* orthorhombic CdSeO3 [Pnma], +1.6% biaxial strain parallel to (010): DFT (PBEsol) lattice constant a 6.369 Å, lattice constant b 7.905 Å, lattice constant c 5.398 Å, density 5.850 g/cm³, mean distance to the nearest neighbour 1.845 Å, shortest distance from Se to its first shell of neighbours 1.731 Å [observed: CdSeO3 (Pnma): a = 6.277, b = 8.085, c = 5.294 Å (298 K, diffraction, on the paper's own axes)]
* trigonal Sr5Cr5O14 [P-3m1]: PBE+U lattice constant a 5.659 Å, lattice constant c 11.75 Å
* tetragonal PbTiO3 [P4mm], -1.5% uniaxial strain along [110]: DFT (PBE) lattice constant a 3.812 Å, lattice constant c 4.836 Å, density 7.162 g/cm³, mean distance to the nearest neighbour 1.990 Å, shortest distance from Ti to its first shell of neighbours 1.750 Å, longest distance from Ti to its first shell of neighbours 1.750 Å [observed: unstrained PbTiO3 (tetragonal perovskite, P4mm): a = 3.896, c = 4.144 Å (298 K); unstrained PbTiO3 (tetragonal, P4mm): density 7.94 g/cm³ (calculated from crystal structure)]
* cubic CaGa5 [F-43m], 1 GPa: DFT (PBE) lattice constant a 7.863 Å, density 5.311 g/cm³, mean distance to the nearest neighbour 2.931 Å, shortest distance from Ca to its first shell of neighbours 3.261 Å, longest distance from Ca to its first shell of neighbours 3.405 Å, change in volume -2.032 %
* monoclinic SnGe2Si3N8 [C2/m], +1.2% uniaxial deformation along [100]: DFT (PBEsol) lattice constant a 10.07 Å, lattice constant b 5.712 Å, lattice constant c 5.785 Å, density 5.623 g/cm³, mean distance to the nearest neighbour 1.861 Å, shortest distance from Si to its first shell of neighbours 1.784 Å
* trigonal MgZn3O4 [P3m1], +1.5% biaxial strain parallel to (0001): DFT (PBE) lattice constant a 3.342 Å, lattice constant c 20.73 Å, density 4.712 g/cm³, mean distance to the nearest neighbour 2.011 Å, shortest distance from O to its first shell of neighbours 2.001 Å, longest distance from O to its first shell of neighbours 2.026 Å
* low-temperature LaIr2Si2: DFT (PBEsol) lattice constant a 4.102 Å, lattice constant c 10.25 Å, density 11.16 g/cm³, mean distance to the nearest neighbour 2.564 Å [observed: a = 4.111, c = 10.3 Å (ThCr2Si2-type (low-temperature polymorph), 300 K, powder XRD)]
* Cd3ZnS2Se2 [R3m], +1.5% biaxial strain in the (11-20) plane: DFT (PBEsol) lattice constant a 4.148 Å, lattice constant c 41.49 Å, density 5.111 g/cm³, mean distance to the nearest neighbour 2.500 Å, shortest distance from Se to its first shell of neighbours 2.609 Å, longest distance from Se to its first shell of neighbours 2.643 Å
* monoclinic GeSi5N8 [Pm], -1.5% biaxial strain parallel to (100): DFT-LDA lattice constant a 7.679 Å, lattice constant b 2.880 Å, lattice constant c 7.548 Å, density 3.703 g/cm³, mean distance to the nearest neighbour 1.724 Å, shortest distance from Ge to its first shell of neighbours 1.775 Å
* Ta5TiC6 [Cmmm], +1.5% uniaxial strain along [100]: DFT (PBEsol) lattice constant a 4.488 Å, lattice constant c 4.413 Å, density 13.01 g/cm³, mean distance to the nearest neighbour 2.186 Å, mean transverse strain -0.231 %
* rhombohedral Mg2BVO6 [R3], -1.5% uniaxial deformation along [11-20]: DFT (PBEsol) lattice constant a 4.812 Å, lattice constant c 14.27 Å, density 3.631 g/cm³, mean distance to the nearest neighbour 1.642 Å, shortest distance from V to its first shell of neighbours 1.695 Å, longest distance from V to its first shell of neighbours 1.696 Å
* Hg2Zn2SeTe3 [Pm]: DFT (PBE) lattice constant a 7.721 Å, lattice constant b 4.449 Å, lattice constant c 14.82 Å, density 6.584 g/cm³, mean distance to the nearest neighbour 2.663 Å, β of the conventional cell 100.0 °
* monoclinic LiCo2O4 [P2/m]: DFT (PBE) lattice constant a 4.864 Å, lattice constant b 2.830 Å, lattice constant c 5.139 Å, density 4.705 g/cm³, mean distance to the nearest neighbour 1.924 Å, β of the conventional cell 109.6 ° [observed: a = 4.865, b = 2.809, c = 5.063 Å (powder, diffraction, on the paper's own axes)]
* trigonal CoPd [P3m1]: DFT (PBE) lattice constant a 2.691 Å, lattice constant c 12.81 Å, density 10.26 g/cm³, mean distance to the nearest neighbour 2.560 Å, shortest distance from Pd to another atom 2.614 Å
* TiVGe2Si2 [F222], -0.8% uniaxial strain along [100]: DFT (PBE) lattice constant a 4.789 Å, lattice constant b 8.351 Å, lattice constant c 8.616 Å, density 5.787 g/cm³, mean distance to the nearest neighbour 2.554 Å, shortest distance from Si to its first shell of neighbours 2.546 Å
* orthorhombic NbRh [Pmma], +1% uniaxial deformation along [010]: DFT (r2SCAN) lattice constant a 4.557 Å, lattice constant b 2.840 Å, lattice constant c 4.881 Å, density 10.29 g/cm³, mean distance to the nearest neighbour 2.739 Å, shortest distance from Nb to its first shell of neighbours 2.739 Å [observed: NbRh (Pmma): a = 4.51, b = 2.813, c = 4.808 Å (diffraction, on the paper's own axes)]
* AlBNP [P-6m2]: PBE+D3(BJ) lattice constant a 3.163 Å, lattice constant c 6.493 Å, density 2.443 g/cm³, mean distance to the nearest neighbour 1.826 Å
* WMoIrCoCu4 [Amm2], -0.5% biaxial strain in the (001) plane: DFT (r2SCAN) lattice constant a 4.245 Å, lattice constant b 5.186 Å, lattice constant c 9.359 Å, density 12.66 g/cm³, mean distance to the nearest neighbour 2.478 Å, shortest distance from Mo to its first shell of neighbours 2.469 Å
* orthorhombic Si7C3Ge4 [Imm2]: DFT (PBEsol) lattice constant a 3.523 Å, lattice constant b 3.531 Å, lattice constant c 35.51 Å, density 3.933 g/cm³, mean distance to the nearest neighbour 2.134 Å, shortest distance from Ge to its first shell of neighbours 2.302 Å
* Zn2SSe [R3m], at 3 GPa: DFT (PBE) lattice constant a 3.896 Å, lattice constant c 19.11 Å, density 4.796 g/cm³, mean distance to the nearest neighbour 2.356 Å
* orthorhombic InGaAl4P6 [C222], -1.5% uniaxial deformation along [010]: DFT (PBEsol) lattice constant a 5.566 Å, lattice constant b 16.29 Å, lattice constant c 5.567 Å, density 3.147 g/cm³, mean distance to the nearest neighbour 2.375 Å, shortest distance from In to its first shell of neighbours 2.512 Å
* hexagonal HfWN2 [P-6m2], P-6m2-type order, 25% pairs of dissimilar atoms: DFT (PBE) lattice constant a 2.946 Å, lattice constant c 5.917 Å, density 14.57 g/cm³, mean distance to the nearest neighbour 2.209 Å
* tetragonal In2AsP [P-4m2]: DFT (PBEsol) lattice constant a 4.230 Å, lattice constant c 5.979 Å, density 5.209 g/cm³, mean distance to the nearest neighbour 2.576 Å, shortest distance from In to its first shell of neighbours 2.562 Å, longest distance from In to its first shell of neighbours 2.618 Å
* rhombohedral Pd3In2PCl [R3m], 2.5 GPa: DFT (PBEsol) lattice constant a 5.651 Å, lattice constant c 13.73 Å, density 8.074 g/cm³, mean distance to the nearest neighbour 2.433 Å, shortest distance from Pd to its first shell of neighbours 2.261 Å, longest distance from Pd to its first shell of neighbours 2.842 Å